First-principles data

[PET-OMAD-S (machine-learned potential)] W2MoS9 [Cmmm, No. 65] (remark: without LO-TO splitting): highest optical phonon frequency at Γ = 454 cm-1
[rigid-ion Morse (force field)] MgZn2O3 [P3m1, No. 156], under biaxial strain of +0.75% in the (0001) plane (remark: without LO-TO splitting): highest optical phonon frequency at Γ = 676 cm-1
[PBEsol] Al4PAs2Sb [Pmm2, No. 25], ε_biax = +3% in the (001) plane, all other strains zero (remark: without LO-TO splitting): highest optical phonon frequency at Γ = 385 cm-1
[SevenNet-l3i5 (machine-learned potential)] Ba2ZrHfO6 [Fm-3m, No. 225], constrained to the Ba2ZrTiO6 lattice (remark: without LO-TO splitting): highest optical phonon frequency at Γ = 865 cm-1
[PET-OMAD-S (machine-learned potential)] Hf3ZrMo8 [R3m, No. 160] (remark: without LO-TO splitting): highest optical phonon frequency at Γ = 327 cm-1
[MACE-MPA-0 (machine-learned potential)] PtIn2 [Fm-3m, No. 225] (remark: without LO-TO splitting): highest optical phonon frequency at Γ = 130 cm-1
[CHGNet 0.3.0 (machine-learned potential)] chalcopyrite zinc germanium arsenide, -2% uniaxial strain parallel to [001] (remark: without LO-TO splitting): highest optical phonon frequency at Γ = 178 cm-1 [observed: unstrained ZnGeAs2 (I-42d): highest zone-centre phonon = 276 cm⁻¹ (room-temperature micro-Raman)]
[MACE-MPA-0 (machine-learned potential)] BeCdZnS3 [P3m1, No. 156] (remark: without LO-TO splitting): highest optical phonon frequency at Γ = 533 cm-1
[PET-MAD-S 1.6+D3(BJ) (machine-learned potential)] Al2NP [P-6m2, No. 187] (remark: doubtful: it relaxed to a cell whose proportions differ from the given one's by over 8%; without LO-TO splitting): highest optical phonon frequency at Γ = 782 cm-1
[PW91] KMgAs [P4/nmm, No. 129] (remark: without LO-TO splitting): highest optical phonon frequency at Γ = 304 cm-1
[vdW-DF] tetragonal SrTiO3 [I4/mcm] (remark: without LO-TO splitting): highest optical phonon frequency at Γ = 775 cm-1 [observed: SrTiO3 (cubic perovskite, Pm-3m): highest zone-centre phonon = 544 cm⁻¹ (single crystal, 300 K, infrared ellipsometry)]
[PET-MAD-S 1.6 (machine-learned potential)] Si5C3Ge2 [I-4m2, No. 119] (remark: without LO-TO splitting): highest optical phonon frequency at Γ = 739 cm-1
[PBE] AlN (aluminum nitride), +1% uniaxial strain parallel to [0001] (remark: without LO-TO splitting): highest optical phonon frequency at Γ = 700 cm-1 [observed: AlN (F-43m): highest zone-centre phonon = 646 cm⁻¹ (film, infrared spectroscopic ellipsometry)]
[PBE] SrPbZrHfO6 [I-4, No. 82] (remark: without LO-TO splitting): highest optical phonon frequency at Γ = 775 cm-1
[PBE] CaO (calcium oxide), under biaxial strain of +1% in the (001) plane (remark: without LO-TO splitting): highest optical phonon frequency at Γ = 274 cm-1 [observed: unstrained CaO (Fm-3m): highest zone-centre phonon = 295 cm⁻¹ (infrared dielectric response)]
[SevenNet-l3i5 (machine-learned potential)] Sn3HfZr2O9 [Cmmm, No. 65] (remark: without LO-TO splitting): highest optical phonon frequency at Γ = 767 cm-1